DFT results

formula	symmetry	case	lab value	method	remark	result
ordered Ge₀.₁₂₅Si₀.₈₇₅	No. 160	-1.6% (0001) biaxial strain	-	PBEsol	-	calculated smallest direct gap 1.489 eV
FePd (iron palladium)	No. 166	-3% (10-10) biaxial strain	-	LDA	-	volume 12.5 Å³ per atom
fluorite hafnia	-	-	a = 5.11 Å (cubic), density = 10.3 g/cm³ (fluorite, high-temperature phase)	PBE	-	lattice constant a 5.092 Å; density 10.59 g/cm³; mean distance to the nearest neighbour 2.205 Å; shortest distance from Hf to another atom 2.205 Å
layered perovskite La₂Ag₂Ti₃O₁₀	-	at 10 GPa	La2Ag2Ti3O10 (I4/mmm) at ambient pressure: volume = 12.43 Å³/atom (diffraction)	PET-OMat-S (machine-learned potential)	-	volume 12.0 Å³ per atom
ZrTiSn₂S₈	No. 12	-	-	r2SCAN	-	volume 22.9 Å³ per atom
InGaSTe	Pm	+2.4% biaxial strain in the (001) plane	-	MACE-MPA-0 (machine-learned potential)	-	volume 31.9 Å³ per atom
ReMoO₆	No. 123	uniaxially strained by -2% along [100]	-	r2SCAN	-	volume 13.1 Å³ per atom
ordered AlTe₀.₅Se₀.₅	No. 160	-	-	PET-MAD-S 1.6+D3(BJ) (machine-learned potential)	without LO-TO splitting	highest zone-center phonon frequency 439 cm⁻¹
MgTiTa₂O₈	No. 3	-	-	PBEsol	-	lattice constant a 4.650 Å; lattice constant b 5.636 Å; lattice constant c 5.003 Å; density 7.118 g/cm³; mean distance to the nearest neighbour 1.925 Å; β of the conventional cell 90.12 °
Ag₃SiP₇	No. 11	-	-	SCAN	-	calculated band gap 0.58 eV
Zn4InGaO7	P63/mmc	+2.4% biaxial strain in the (0001) plane	-	mBJ	-	calculated smallest direct gap 2.631 eV
InS (indium monosulfide)	No. 225	-	-	PET-MAD-S 1.6 (machine-learned potential)	-	bulk modulus 54 GPa